DFT results

HSE06 predicts that delafossite AgAlO2 in R-3m (remark: doubtful: it includes the strain energy of another functional's geometry) has a formation energy from the elements of -2.1 eV atom⁻¹.

MS-PBEl gives Cu₃Sb in I4/mmm, tetragonal a formation energy from the elements of 0.1 eV atom⁻¹. Experimentally, Cu3Sb (phase not stated) has a formation enthalpy of -2.5 kcal/mol (298 K).

PBEsol predicts that RbAlIn₂Cl₆ in R3, rhombohedral has a formation energy from the elements of -1.3 eV atom⁻¹.

optPBE-vdW predicts that CsNaOsO₄ in I4̄, tetragonal has a formation energy from the elements of -1.5 eV atom⁻¹.

optB88-vdW predicts that Ti2PtPd in Cmmm (remark: doubtful: it includes the strain energy of another functional's geometry) has a formation energy from the elements of -0.7 eV atom⁻¹.

r2SCAN predicts that chalcopyrite CuAlS₂ in I4̄2d, tetragonal has a formation energy from the elements of -1.0 eV atom⁻¹.

r2SCAN gives Ti₂VSn in P4/mmm, tetragonal a formation energy from the elements of -0.2 eV atom⁻¹.

PBEsol gives Au₂CuPd₂Sn in R3m, rhombohedral a formation energy from the elements of -0.1 eV atom⁻¹.

r2SCAN gives Sr₂SiO₄ in I4/mmm, tetragonal a formation energy from the elements of -3.1 eV atom⁻¹. In the lab, Sr2SiO4 (phase not stated) shows a formation enthalpy of -2270.5 kJ/mol (298 K).

PBEsol gives Cr3Si-type Mo₃Al a formation energy from the elements of -0.2 eV atom⁻¹.

RPA@r2SCAN gives Li₃Sb in Fm3̄m, cubic (remark: doubtful: it includes the strain energy of another functional's geometry) a formation energy from the elements of -0.7 eV atom⁻¹.

r2SCAN predicts that CuHg2AlTeS3 in P1 has a formation energy from the elements of -0.5 eV atom⁻¹.

SOGGA predicts that ordered Ge₀.₆₈₇₅Si₀.₃₁₂₅ in P3m1, trigonal (remark: doubtful: it includes the strain energy of another functional's geometry) has a formation energy from the elements of 0.0 eV atom⁻¹.

HSE06 gives Mg₂CuAu₄ in I4/mmm, tetragonal a formation energy from the elements of -0.3 eV atom⁻¹.

MS0 predicts that TiNi₂Ga in P4/mmm, tetragonal (remark: doubtful: it includes the strain energy of another functional's geometry) has a formation energy from the elements of -0.5 eV atom⁻¹. As measured, TiNi2Ga (Fm-3m) has a formation enthalpy of -170 kJ/mol, or -0.4405 eV/atom (298 K, direct reaction calorimetry).

PET-OMat-S (machine-learned potential) gives ordered TiIn₀.₅Al₀.₅ in P4/mmm, tetragonal a formation energy from the elements of -0.3 eV atom⁻¹.

PET-MAD-S 1.6 (machine-learned potential) predicts that Zr₂AgCu in P4mm, tetragonal has a formation energy from the elements of -0.1 eV atom⁻¹.

RPA@r2SCAN gives Pb₂VO₄ in I4/mmm, tetragonal a formation energy from the elements of -1.7 eV atom⁻¹.

r2SCAN predicts that YNbSi in P4/nmm, tetragonal has a formation energy from the elements of -0.7 eV atom⁻¹.

vdW-DF-cx predicts that LaYTl2Te3S in Pm (remark: doubtful: it includes the strain energy of another functional's geometry) has a formation energy from the elements of -1.2 eV atom⁻¹.

HSE06 predicts that W2MoPt in P4/mmm (remark: doubtful: it includes the strain energy of another functional's geometry) has a formation energy from the elements of 0.0 eV atom⁻¹.

PET-MAD-S 1.6+D3(BJ) (machine-learned potential) predicts that ordered Zn₀.₂₅Cd₀.₇₅At₂ in P3̄m1, trigonal has a formation energy from the elements of -0.7 eV atom⁻¹.

PET-OMat-S (machine-learned potential) gives ZrAg₅ in Cmmm, orthorhombic a formation energy from the elements of 0.0 eV atom⁻¹.

PBEsol predicts that CaTi₂N₃ in Immm, orthorhombic has a formation energy from the elements of -1.6 eV atom⁻¹.

r2SCAN predicts that Mg4Te5O3 in R3 has a formation energy from the elements of -1.1 eV atom⁻¹.

PBEsol predicts that PrSF in P4/nmm has a formation energy from the elements of -3.0 eV atom⁻¹.

MACE-MPA-0 (machine-learned potential) gives IrCu₂Al in I4/mmm, tetragonal a formation energy from the elements of -0.2 eV atom⁻¹.

WC predicts that Ti2Pt3 in C2/m (remark: doubtful: it includes the strain energy of another functional's geometry) has a formation energy from the elements of -0.9 eV atom⁻¹.

PET-OMat-S (machine-learned potential) gives BeMg2Zn2Te5 in R3m a formation energy from the elements of -0.6 eV atom⁻¹.

HSE06 gives Ti₂ZnGe in I4/mmm, tetragonal a formation energy from the elements of -0.4 eV atom⁻¹.

r2SCAN gives Mg₄AlNbO₈ in F4̄3m, cubic a formation energy from the elements of -3.1 eV atom⁻¹.

r2SCAN gives ordered MnCoHf₀.₅Zr₀.₅Si₂ in C222, orthorhombic a formation energy from the elements of -0.5 eV atom⁻¹.